Simulation summary

compound; symmetry; case; theory; remark; volume [A^3/atom]; experiment
Zr4PtZn; Cmmm; -; BLYP; -; 21; -
Mo4Pd; Fmmm; -; HSE03; -; 15; -
delafossite ScCuO2; R-3m; +0.5% biaxial strain in the (11-20) plane; optB88-vdW; -; 13; unstrained ScCuO2 (R-3m): volume 12.75 Å³/atom (diffraction)
TaSn; P213; -; TM; -; 20; -
Zr4CN2; I4/mmm; -; r2SCAN+SOC; -; 14; -
Pd2AgS3; P-3m1; -; HSE06; -; 19; -
TiNiPd2; F222; -; PBEsol; doubtful: it relaxed to a cell whose proportions differ from the given one's by over 8%; 14; -
RhClIBr; C2; -; r2SCAN+D3(BJ)-ATM; -; 28; -